Crystal & Space group & Case & experiment & Theory & Remark & Result \\
\hline
ordered In0.5Ga0.5N & R3m & at 1 GPa & In0.5Ga0.5N (alloy, wurtzite, P63mc): band gap = 1.75 eV (film, 295 K, optical absorption) & HSE06@PBE & - & theoretical smallest direct gap 1.216 eV \\
ordered Sn0.125Ge0.125Si0.75O2 & C2 & +2% biaxial strain in the (010) plane, other dimensions held & - & DFT-PBE & - & electron effective mass 0.82 electron masses \\
AgAuCsCl3 & Ama2 & - & - & DFT-r2SCAN & - & volume 31 Å³ per atom \\
PtHfSe2Te2 & - & isolated sheet, -1.5% biaxial strain in its plane & - & DFT (LDA) & - & mean distance to the nearest neighbour 2.579 Å; height between the outermost atoms 3.505 Å; shortest distance from Te to its first shell of neighbours 2.641 Å; longest distance from Te to its first shell of neighbours 2.896 Å \\
AgLaO2 & P-6m2 & -3% biaxial strain in the (0001) plane & - & DFT-PBEsol & - & volume 17 Å³ per atom \\
ZnNi4 & R-3m & -2.4% uniaxial strain along [0001] & - & DFT-PBEsol & - & density of states within about 0.2 eV of the Fermi level 1.443 states/eV per atom; spin polarisation near the Fermi level -62.88 %; largest spin moment on one atom 0.572 μB \\
In2Ag3Au & P-6m2 & +3.6% biaxial strain in the (0001) plane & - & r²SCAN+D3(BJ) & - & density of states within about 0.2 eV of the Fermi level 0.216 states/eV per atom \\
ordered BaZr0.5Ti0.5O3 & P4/mmm & +1% uniaxial strain along [001] & - & DFT-r2SCAN & - & energy relative to the unstrained cell 0.968 meV/atom; uniaxial stress, positive in tension 2.576 GPa \\
PdFeB2 & Amm2 & - & - & DFT-PBEsol & - & density 8.445 g/cm³; mean distance to the nearest neighbour 1.990 Å; lattice constant a 3.058 Å; lattice constant b 3.045 Å; lattice constant c 7.765 Å; mean distance from the Pd site to its 7 nearest neighbours 2.265 Å \\
MoTaS2Te2 & P-6m2 & - & - & rev-vdW-DF2 & - & lattice constant a 3.318 Å; lattice constant c 13.56 Å; density 7.659 g/cm³; mean distance to the nearest neighbour 2.628 Å; shortest distance from Te to its first shell of neighbours 2.810 Å; longest distance from Te to its first shell of neighbours 2.810 Å \\
strontium titanium trioxide & P4/mbm & - & SrTiO3 (tausonite, cubic perovskite, Pm-3m): density = 5.12 g/cm³ & DFT-PBEsol & - & lattice constant a 5.510 Å; lattice constant c 3.896 Å; density 5.153 g/cm³; mean distance to the nearest neighbour 2.107 Å; shortest distance from O to its first shell of neighbours 1.948 Å; longest distance from O to its first shell of neighbours 1.948 Å \\
WTa2CN2 & Amm2 & - & - & DFT-PBE & - & volume 12 Å³ per atom \\
Al4Te2SeS & P3m1 & - & - & PBE+D3(BJ) & - & density 3.700 g/cm³; mean distance to the nearest neighbour 2.519 Å; lattice constant a 3.857 Å; lattice constant c 16.52 Å; mean distance from the Al site to its 4 nearest neighbours 2.541 Å \\
GeTi2O6 & C2 & - & - & DFT-PBEsol & doubtful & electron effective mass 1.91 electron masses \\
ZnNi2PdSb4 & P2/m & - & - & DFT-PBE & - & lattice constant a 5.317 Å; lattice constant b 4.141 Å; lattice constant c 7.204 Å; density 8.127 g/cm³; mean distance to the nearest neighbour 2.638 Å; β of the conventional cell 90.55 ° \\
Mn4LiO8 & R-3m & +1% uniaxial strain along [0001] & - & DFT-PBEsol & - & lattice constant a 5.635 Å; lattice constant c 15.18 Å; density 4.233 g/cm³; mean distance to the nearest neighbour 1.924 Å; shortest distance from O to its first shell of neighbours 1.892 Å; longest distance from O to its first shell of neighbours 1.926 Å \\
ordered In0.5Ga0.5P0.5Sb0.5 & Pmm2 & - & - & DFT-PBEsol & - & elastic Debye temperature 266.0 K \\
NaIn & C2/m & - & - & DFT-PBE & - & shortest distance from In to another atom 3.141 Å \\
YIn3Sc4N8 & Pm & -0.8% biaxial strain in the (001) plane & - & DFT-PBEsol & doubtful & electron effective mass 0.41 electron masses \\
AlGaO3 & Cm & - & - & PET-OMat-S (machine-learned potential) & - & volume 10 Å³ per atom \\
TlPb3 & Fm-3m & - & - & DFT-PBE & - & density 10.73 g/cm³; mean distance to the nearest neighbour 3.463 Å; lattice constant a 7.997 Å; mean distance from the Tl site to its 8 nearest neighbours 3.463 Å \\
MoTiSi4 & F222 & -1% uniaxial strain along [100] & - & MACE-MPA-0 (machine-learned potential) & - & energy relative to the unstrained cell 1.378 meV/atom; uniaxial stress, positive in tension -3.241 GPa \\
MoTiNb2S8 & Cm & - & - & DFT-PBEsol & - & formation energy -0.9 eV per atom \\
ruthenium tetraoxide & C2/c & +1.5% biaxial strain in the (100) plane, other dimensions held & - & DFT (LDA) & - & electron effective mass 2.67 electron masses \\
stannite HgCu2SiTe4 & I-42m & - & - & MACE-MPA-0 (machine-learned potential) & without LO-TO splitting & highest zone-center phonon 319 cm⁻¹ \\
ordered In0.75Ga0.25P0.5As0.5 & Cm & +1% uniaxial strain along [010] & - & DFT (LDA) & doubtful: the gap is so narrow that the bands may be crossed or inverted & theoretical band gap 0.1 eV \\
FeScLa2O6 & R-3 & - & - & PET-OMat-S (machine-learned potential) & - & bulk modulus 134 GPa \\
PbHgAuSb2 & Cm & - & - & PBEsol+D3 & doubtful: it includes the strain energy of another functional's geometry & formation energy 0.0 eV per atom \\
Ho & P63/mmc & - & ordered moment = 9.5 μB (hexagonal, for Ho, neutron diffraction) & DFT-PBEsol & - & density of states within about 0.2 eV of the Fermi level 17.48 states/eV per atom; mean Fermi velocity 0.264 10⁵ m/s; spin polarisation near the Fermi level -92.21 %; largest spin moment on one atom 3.450 μB \\
AlB3N4 & C2/m & -1% biaxial strain in the (001) plane & - & rVV10 & doubtful: the cell may not be fully relaxed & hole mass (harmonic mean over directions) 1.582 m_e; energy relative to the unstrained cell 3.371 meV/atom \\
CuInO & Cmme & - & - & SevenNet-0 (machine-learned potential) & without LO-TO splitting & highest zone-center phonon 662 cm⁻¹ \\
TiSnO2S2 & Cmmm & - & - & DFT-PBEsol & - & volume 16 Å³ per atom \\